Calculated properties

When V4Mn5O12 (C2/c) is calculated with MACE-MPA-0 (machine-learned potential), the cell volume per atom is 12 Å3/atom.
When Mg3FeO4 (Cmmm) is calculated with r²SCAN (remark: not the ground state), the cell volume per atom is 10 Å3/atom.
When V2Ni3 (Cmcm) is calculated with HSE03 (remark: doubtful), the cell volume per atom is 12 Å3/atom.
When Rb2NbCl6 (Fm-3m) is calculated with BEEF-vdW, the cell volume per atom is 31 Å3/atom.
We ran r²SCAN on FeIn2S4 (iron thioindate) (I-4) (biaxially strained by -1% in the (110) plane) and found that its cell volume per atom is 24 Å3/atom.
We ran GGA-PBEsol on CaPbSn2O6 (P4/mmm) and found that its cell volume per atom is 13 Å3/atom.
We ran GFN1-xTB (tight binding) on In4AlN5 (Cm) (biaxially strained by -0.5% in the (001) plane) and found that its cell volume per atom is 16 Å3/atom.
We ran PET-OMAD-S+D3(BJ) (machine-learned potential) on N (C2221) (at 0.5 GPa) (remark: doubtful: it relaxed to a cell whose proportions differ from the given one's by over 8%) and found that its cell volume per atom is 20 Å3/atom.
When Ni3Ag2In (C2) (under an applied pressure of 10 GPa) is calculated with r²SCAN, the cell volume per atom is 13 Å3/atom.
When Be3Zn3S4Te2 (P3m1) (biaxially strained by -1.5% in the (0001) plane) is calculated with GGA-PBEsol, the cell volume per atom is 19 Å3/atom.
When CsKTeSe (P3m1) (+1.2% uniaxial strain along [11-20]) is calculated with GGA-PBEsol, the cell volume per atom is 42 Å3/atom.
When C6HBr2N3O6 (C2) (at 3 GPa) is calculated with rVV10, the cell volume per atom is 12 Å3/atom. In the lab, C6HBr2N3O6 (C2) at ambient pressure shows a volume of 14.61 Å³/atom (296 K, diffraction).
When Sb2B2PAs3 (Cm) is calculated with GGA-PBEsol, the cell volume per atom is 20 Å3/atom.
We ran GGA-PBEsol on MoWCo4Ni2 (Cmmm) and found that its cell volume per atom is 11 Å3/atom.
We ran DFT-LDA on SrGe2I6 (C2/m) (biaxially strained by +1% in the (001) plane) and found that its cell volume per atom is 37 Å3/atom.
We ran GGA-PBEsol on Ga2Al4P3Sb3 (P-4m2) and found that its cell volume per atom is 24 Å3/atom.
When Lu2NiGa (P4/mmm) is calculated with GGA-PBEsol, the cell volume per atom is 19 Å3/atom.
We ran r²SCAN on Mo6Ru7 (R-3m) and found that its cell volume per atom is 15 Å3/atom.
When TaNb10 (C2/m) (biaxially strained by +1% in the (001) plane) is calculated with r²SCAN, the cell volume per atom is 18 Å3/atom.
When Cu2AuIn (P4/mmm) is calculated with GGA-PBEsol, the cell volume per atom is 15 Å3/atom.
We ran PET-OMAD-S (machine-learned potential) on In6WO12 (R-3) and found that its cell volume per atom is 12 Å3/atom. Experimentally, In6WO12 (R-3) has a volume of 12.19 Å³/atom (diffraction).
When Li2Ba2AsBi (Ama2) is calculated with r²SCAN (remark: doubtful: the cell isn't fully relaxed), the cell volume per atom is 30 Å3/atom.
When ZnSnCl6 (R-3) is calculated with r²SCAN, the cell volume per atom is 23 Å3/atom.
When Hf5Ru4Co (P4/mmm) is calculated with r²SCAN, the cell volume per atom is 16 Å3/atom.